DFT results

Ta$_6$Sr$_4$O$_{19}$ in I23 | r2SCAN+rVV10 | volume 14.3 Å³ per atom
AlScMgO$_4$ in R3m, temperature: 300 | HSE06 hybrid DFT | lattice thermal conductivity along c at 300 K by the Boltzmann equation in HSE06 19.43 W/(m K); vs measured: AlScMgO4 (R-3m): thermal conductivity = 4.2 W/(m K) (295 K, laser flash)
scheelite ZrGeO$_4$, temperature: 300 | DFT (PBEsol) | lattice thermal conductivity along c at 300 K by the Boltzmann equation in PBEsol 8.44 W/(m K)
low-temperature tetragonal CoLa$_2$O$_4$, temperature: 300, grain: 50 | Boltzmann equation in r2SCAN | mean width of the phonons, as a share of their frequency, at 300 K by the Boltzmann equation in r2SCAN 5.27 % | share of the lattice thermal conductivity that is tunnelling between modes at 300 K by the Boltzmann equation in r2SCAN 25.29 %
Li$_4$Ge$_3$SiO$_{10}$ in P1 | r2SCAN meta-GGA | shear modulus 35 GPa | Young's modulus 87 GPa
huntite-type GdCr$_3$B$_4$O$_{12}$ | r2SCAN meta-GGA | theoretical least direct gap 2.89 eV
LuLiSe$_2$ in R$\bar{3}$m | r2SCAN meta-GGA | bulk modulus 46 GPa
MgSr$_2$Sb$_2$ in Cmc2$_1$ | HSEsol | static dielectric constant 14.2
Rh2MnPb in Fm-3m | r2SCAN meta-GGA | density 12.10 g/cm³ | energy above competing phases 0 meV/atom | cohesive energy 4.52 eV/atom | states at Fermi level 0.32 per eV per atom
GaAu in Pnma | Ziman's formula (on r2SCAN's electron-phonon coupling, with PBEsol's spin-orbit correction) | rise of the phonon-limited resistivity with temperature at 300 K in r2SCAN, with any correction for spin-orbit coupling 0.342 % per K
LaAsO$_4$ in I4$_1$/a | r2SCANh, of the electrons alone, at long wavelengths | birefringence 0.016 | refractive index 1.890
Mg$_2$Ca$_6$O in Fm$\bar{3}$m | r2SCAN meta-GGA | magnetic moment 0.00 μB per atom
ZnNa$_2$Br$_4$ in Pnma | HSE06 hybrid DFT | theoretical least direct gap 5.06 eV | theoretical band gap with spin-orbit coupling 4.89 eV | density 3.32 g/cm³ | energy above competing phases -14 meV/atom
BeZnO$_2$ in I$\bar{4}$2d, temperature: 300, mass of: Be, mass: 24.3 | Boltzmann equation in r2SCAN, with Be's mass set to 24.3 | share of the lattice thermal conductivity that is tunnelling between modes at 300 K by the Boltzmann equation in r2SCAN, with one element's mass changed 1.00 % | share of the heat-carrying phonons' scattering that is by four-phonon collisions at 300 K by the Boltzmann equation in r2SCAN, with one element's mass changed 4.0 % | free path beyond which half of the heat is carried at 300 K by the Boltzmann equation in r2SCAN, with one element's mass changed 143.8 nm | lattice thermal conductivity along a at 300 K by the Boltzmann equation in r2SCAN, with one element's mass changed 27.94 W/(m K) | lattice thermal conductivity along b at 300 K by the Boltzmann equation in r2SCAN, with one element's mass changed 27.94 W/(m K) | lattice thermal conductivity along c at 300 K by the Boltzmann equation in r2SCAN, with one element's mass changed 22.03 W/(m K)
SnBeSb$_2$ in I$\bar{4}$2d | r2SCAN+rVV10 | density 5.54 g/cm³ | energy above competing phases -18 meV/atom | cohesive energy 3.26 eV/atom
SnNi$_5$ in C2/m | r2SCAN meta-GGA | formation energy -0.03 eV per atom
InNaK$_2$Sb$_2$ in Cmce | r2SCAN meta-GGA | bulk modulus 21 GPa
Ca$_2$BiO$_6$As in Cmc2$_1$ | DD-r2SCANH with spin-orbit coupling | theoretical band gap 5.37 eV
BaMg2F6 in P4/mmm | an optimally tuned hybrid (PBE-based, with a spin-orbit correction) | theoretical excess of the least direct gap over the band gap, by the optimally tuned hybrid 0.12 eV
Ir$_3$Si in I4/mcm | r2SCAN, from the Fermi surface | mean plasma frequency 2.57 eV
Rh$_6$Sn$_3$B$_2$Bi$_2$ in P$\bar{6}$2m, (0001) surface | r2SCAN meta-GGA | surface energy 0.18 J/m²
PuGe$_3$ in Pm$\bar{3}$m | r2SCAN meta-GGA | density 9.94 g/cm³ | energy above competing phases 16 meV/atom | cohesive energy 4.11 eV/atom | states at Fermi level 0.79 per eV per atom; vs measured: density = 10.07 g/cm³ (AuCu3 type, X-ray)
Cs3Ta(O2)4 in I-42m | crystal optics for second-harmonic generation (r2SCAN's bands, shifted to HSE06's gap) | shortest phase-matched harmonic 616 nm | birefringence at 1064 nm 0.012
double perovskite ScNaCs$_2$Cl$_6$ | the Bethe-Salpeter equation (on r2SCAN's bands) | binding energy of the lowest singlet exciton by the Bethe-Salpeter equation 1.912 eV | height of the lowest singlet exciton above the lowest triplet 130.5 meV | best-polarised oscillator strength of the first bright exciton 1.3 per nm³ | total oscillator strength of the first bright exciton 1.34 per nm³ | separation of the lowest singlet from the first that isn't dark 402 meV | height of the first bright exciton above the lowest singlet 402 meV
SrCu3Ge4O12 in Im-3 | r2SCAN+U | largest atomic moment 0.71 μB | magnetisation 0.18 T | lead of parallel spins over the best other order 1 meV per magnetic atom
YAlC in Cmcm, wavelength: 1550, thickness: 10 | r2SCAN meta-GGA | yellowness b* 0.0 | chroma C* 1 | share of sunlight that a flat surface absorbs 57 % | transmittance of daylight through a film 10 nm thick 33 % | width of the hyperbolic range of photon energy 0.00 eV | contrast of the reflectance between polarisations at 1550 nm 22 points
Nb4BeC2 in Cmcm | r2SCAN, for the best-conducting or the mean polarisation (remark: above a zero of ε1 at 1.06 eV that is too damped to count) | energy of the lowest plasmon for the best-conducting or the mean polarisation 21.95 eV
MoCa$_3$O$_6$ in P2$_1$/c, (112) surface | r2SCAN meta-GGA | ionization energy 5.68 eV
Ta$_2$Fe$_2$LaSr$_3$O$_{12}$ in P1 | r2SCAN meta-GGA | volume 12.7 Å³ per atom
Cu2ZnGeTe2S2 in C2, (100) surface | r2SCAN meta-GGA | ionization energy 4.76 eV
InHf$_3$C$_2$ in P6$_3$/mmc | r2SCAN meta-GGA | phonon-limited resistivity at 300 K along the best direction in r2SCAN 12.66 μΩ cm
Rh$_2$Sc$_3$Y$_2$ in C2/m | r2SCAN meta-GGA | formation energy -0.60 eV per atom